| Crystal | Symmetry | Case | Method | Result | observed |
|---|---|---|---|---|---|
| CdSnGe₂O₇ | Imma, #74 | - | DFT (r2SCAN) | lattice constant a 6.676 Å; lattice constant b 7.027 Å; lattice constant c 9.906 Å | - |
| ScSbSe | - | slab model of the (110) surface, about 11 Å thick (on the ordered crystal's own axes) | DFT (PBEsol) | lattice constant a 5.356 Å; lattice constant b 9.700 Å; mean distance to the nearest neighbour 2.703 Å; height between the outermost atoms 8.202 Å | - |
| WMn₂Si | Fm3̄m, #225 | substitutional tantalum on the tungsten site, 1 in 8 | DFT (r2SCAN) | lattice constant a 5.759 Å; mean distance from the doped site to its 8 nearest neighbours 2.521 Å; change in volume per atom 0.532 % | - |
| Zn₃Se₂Te | Cc, #9 | substitutional arsenic on the tellurium site, 25% As | DFT (r2SCAN) | lattice constant a 7.074 Å; lattice constant b 12.26 Å; lattice constant c 7.059 Å; mean distance from the doped site to its 4 nearest neighbours 2.409 Å; change in volume per atom -2.145 % | - |
| NbMn2S6 | - | As substituting for S (next to 1 Mn and 2 Nb) in a sheet, 1 in 18 | DFT (r2SCAN) | lattice constant a 3.368 Å; lattice constant b 17.39 Å; height between the outermost atoms 3.231 Å; mean distance from the doped site to its 3 nearest neighbours 2.568 Å; change in area per atom 0.578 % | - |
| MnCoGe | P63/mmc | - | DFT (PBEsol) | lattice constant a 4.021 Å; lattice constant c 5.021 Å | a = 4.067, c = 5.284 Å (neutron diffraction) |
| TaCu₂Zn₃ | P4/mmm, #123 | - | DFT (r2SCAN) | lattice constant a 2.847 Å; lattice constant c 10.01 Å; density 10.32 g/cm³; mean distance to the nearest neighbour 2.569 Å; shortest distance between two atoms 2.520 Å | - |
| cubic Laves phase PuIr₂ | - | substitutional scandium on the plutonium site, 1 in 8 | DFT (PBEsol) | lattice constant a 7.460 Å; mean distance from the doped site to its 16 nearest neighbours 3.116 Å; change in volume per atom -0.710 % | - |
| Hf₂Au₂In | P4₂/mnm, #136 | substitutional lead on the indium site, 1 in 8 | DFT (r2SCAN) | lattice constant a 7.570 Å; lattice constant c 6.971 Å; mean distance from the doped site to its 14 nearest neighbours 3.286 Å; change in volume per atom 0.470 % | - |
| L12 Au₃Cu | - | substitutional gallium on the copper site, 1 in 8 | DFT (r2SCAN) | lattice constant a 4.021 Å; mean distance from the doped site to its 12 nearest neighbours 2.865 Å; change in volume per atom 0.683 % | - |
| B27-TiB | - | - | DFT (r2SCAN) | lattice constant a 6.104 Å; lattice constant b 3.047 Å; lattice constant c 4.556 Å | a = 6.14, b = 3.06, c = 4.57 Å (polycrystal, Debye-Scherrer X-ray powder diffraction, on the paper's own axes) |
| Ta2O5 | Cmmm | Sb substituting for Ta, 1 in 8 | DFT (r2SCAN) | lattice constant a 3.844 Å; lattice constant b 13.02 Å; lattice constant c 3.848 Å; mean distance from the doped site to its 6 nearest neighbours 1.977 Å; change in volume per atom -0.181 % | - |
| Hf₃N | P6₃22, #182 | - | DFT (r2SCAN) | lattice constant a 5.563 Å; lattice constant c 5.186 Å; density 13.13 g/cm³; mean distance to the nearest neighbour 2.234 Å; shortest distance between two atoms 2.234 Å | - |
| BaH₄O₂I₂ | C2/c, #15 | substitutional tellurium on the iodine site, 1 in 8 | hybrid DFT (HSE06) | lattice constant a 11.25 Å; lattice constant b 7.702 Å; lattice constant c 8.580 Å; mean distance from the doped site to its 2 nearest neighbours 2.656 Å; change in volume per atom 0.234 % | - |
| HfZrTiS₆ | Cm, #8 | - | HSE06+D3 | lattice constant a 13.42 Å; lattice constant b 3.561 Å; lattice constant c 8.581 Å; density 4.314 g/cm³; mean distance to the nearest neighbour 2.471 Å; β of the conventional cell 106.8 ° | - |
| Hf₂MnB₂ | P4/mbm, #127 | substitutional copper on the manganese site, 1 in 6 | DFT (r2SCAN) | lattice constant a 6.069 Å; lattice constant c 3.358 Å; mean distance from the doped site to its 12 nearest neighbours 2.715 Å; change in volume per atom 0.571 % | - |
| RbLi₂SbBr₆ | R3̄, #148 | - | DFT (r2SCAN) | lattice constant a 6.941 Å; lattice constant c 24.88 Å | - |
| KSnF₃ | R3̄, #148 | substitutional oxygen on the fluorine site, 8.33% O | hybrid DFT (HSE06) | lattice constant a 6.479 Å; lattice constant c 15.67 Å; mean distance from the doped site to its nearest neighbour 2.044 Å; change in volume per atom -3.883 % | - |
| Ca₂AlF₈ | - | slab model of the (100) surface, about 13 Å thick (on the ordered crystal's own axes) | DFT (PBEsol) | lattice constant a 4.493 Å; lattice constant b 7.045 Å; mean distance to the nearest neighbour 1.958 Å; height between the outermost atoms 11.10 Å | - |
| HfNbPd | - | slab model of the (100) surface, about 8 Å thick (on the ordered crystal's own axes) | DFT (PBEsol) | lattice constant a 3.381 Å; lattice constant b 9.249 Å; mean distance to the nearest neighbour 2.659 Å; height between the outermost atoms 6.636 Å | - |
| HfAuIn | P6̄m2, #187 | - | DFT (r2SCAN) | lattice constant a 4.684 Å; lattice constant c 3.150 Å; density 13.61 g/cm³; mean distance to the nearest neighbour 2.846 Å; shortest distance between two atoms 2.704 Å | - |
| In₄NPAs₂ | Pm, #6 | - | DFT (r2SCAN) | lattice constant a 6.682 Å; lattice constant b 4.064 Å; lattice constant c 7.091 Å | - |
| Hf₃RhCu₂Al₃ | P31m, #157 | substitutional zinc on the aluminum site, 1 in 9 | DFT (r2SCAN) | lattice constant a 6.465 Å; lattice constant c 4.061 Å; mean distance from the doped site to its 12 nearest neighbours 2.839 Å; change in volume per atom -0.174 % | - |
| Ba₃SrTa₂O₉ | P3̄m1, #164 | substitutional aluminum on the tantalum site, 1 in 4 | hybrid DFT (HSE06) | lattice constant a 5.869 Å; lattice constant c 7.657 Å; mean distance from the doped site to its 6 nearest neighbours 1.933 Å; change in volume per atom -2.084 % | - |